Calculated properties

MnVAsSb [P3m1] (at 4 GPa) was studied in DFT (PBE), where its electronic DOS in a window of about ±0.2 eV centered on the Fermi energy equals 0.790 states/eV per atom, its Fermi-surface average of vF equals 2.261 10⁵ m/s, its spin polarization P close to the Fermi level equals -16.98 % and its maximum site-projected spin moment equals 2.598 Bohr magnetons.
LaAu [Cmcm, orthorhombic] (+0.5% biaxial strain in the (001) plane) was studied in MS2, where its electronic DOS in a window of about ±0.2 eV centered on the Fermi energy equals 0.728 states/eV per atom and its Fermi-surface average of vF equals 4.430 10⁵ m/s.
Within revTPSS, TaNbS3Se [P3m1, trigonal] (+0.8% biaxial strain in the (0001) plane) is found to have an electronic DOS in a window of about ±0.2 eV centered on the Fermi energy of 0.829 states/eV per atom.
Within r2SCAN meta-GGA, L10 CoNi is found to have an electronic DOS in a window of about ±0.2 eV centered on the Fermi energy of 0.716 states/eV per atom, a Fermi-surface average of vF of 4.379 10⁵ m/s, a spin polarization P close to the Fermi level of -62.14 % and a maximum site-projected spin moment of 1.916 Bohr magnetons. When CoNi (alloy, Fm-3m) is measured, the ordered moment is 1.8 μB (for Co, neutron diffuse scattering).
fcc zirconium was studied in DFT (PBE), where its electronic DOS in a window of about ±0.2 eV centered on the Fermi energy equals 1.513 states/eV per atom, its Fermi-surface average of vF equals 4.801 10⁵ m/s, its ħω_p (directional average) equals 6.559 eV and its direction-averaged ρλ equals 5.907 10⁻¹⁶ Ω m².
Within SCAN, HfTiGe2 [Amm2, orthorhombic] is found to have an electronic DOS in a window of about ±0.2 eV centered on the Fermi energy of 0.396 states/eV per atom and a Fermi-surface average of vF of 4.436 10⁵ m/s.
Within DFT-LDA, RuCoNiSi6 [P3m1] is found to have an electronic DOS in a window of about ±0.2 eV centered on the Fermi energy of 0.371 states/eV per atom.
Hf2Ti2C3N [R3m, rhombohedral] (+1.6% uniaxial strain along [1-100]) was studied in DFT (PBEsol), where its electronic DOS in a window of about ±0.2 eV centered on the Fermi energy equals 0.183 states/eV per atom, its E_strained − E_unstrained equals 4.008 meV atom⁻¹ and its σ (uniaxial, tension positive) equals 7.248 GPa.
Within DFT (PBEsol), CrAu4 [I4/m, tetragonal] (+1% uniaxial strain along [100], other dimensions held) is found to have an electronic DOS in a window of about ±0.2 eV centered on the Fermi energy of 0.516 states/eV per atom, a spin polarization P close to the Fermi level of 30.24 % and a maximum site-projected spin moment of 3.593 Bohr magnetons. Experimentally, unstrained CrAu4 (Au4X structure, I4/m) has an ordered moment of 3.2 μB (for Cr, literature magnetic measurement).
Eu2CrMnSb4 [Imm2, orthorhombic] was studied in DFT (PBE) (remark: doubtful), where its electronic DOS in a window of about ±0.2 eV centered on the Fermi energy equals 0.961 states/eV per atom and its spin polarization P close to the Fermi level equals 3.68 %.
Within DFT (PBEsol), body-centered cubic molybdenum (remark: doubtful) is found to have an electronic DOS in a window of about ±0.2 eV centered on the Fermi energy of 0.637 states/eV per atom.
Within DFT (PBEsol), MgNiZn [Imma] (at 9 GPa) is found to have an electronic DOS in a window of about ±0.2 eV centered on the Fermi energy of 0.413 states/eV per atom.
Within DFT (PBE), manganese dioxide [Pnnm, orthorhombic] is found to have an electronic DOS in a window of about ±0.2 eV centered on the Fermi energy of 0.197 states/eV per atom and a maximum site-projected spin moment of 2.390 Bohr magnetons. In experiments on MnO2 (P42/mnm), the ordered moment is 2.34 μB (for Mn).
Within r2SCAN meta-GGA, MnCo3 [P-6m2] is found to have an electronic DOS in a window of about ±0.2 eV centered on the Fermi energy of 0.863 states/eV per atom, a Fermi-surface average of vF of 2.698 10⁵ m/s, a spin polarization P close to the Fermi level of -65.31 % and a maximum site-projected spin moment of 3.368 Bohr magnetons. Experimentally, Co0.75Mn0.25 (alloy, Fm-3m) has an ordered moment of 0.6 μB (for Co, average moment).
Within DFT (PBE), NbW2Mo2 [Cm] (+1.2% biaxial strain in the (001) plane) is found to have an electronic DOS in a window of about ±0.2 eV centered on the Fermi energy of 0.473 states/eV per atom, an E_strained − E_unstrained of 5.542 meV atom⁻¹ and a mean in-plane stress (negative in compression) of 4.809 GPa.
Within rev-vdW-DF2, Nb2Mo2CO3 [P3m1] (on the lattice of Nb2Mo2CN3) is found to have an electronic DOS in a window of about ±0.2 eV centered on the Fermi energy of 0.678 states/eV per atom.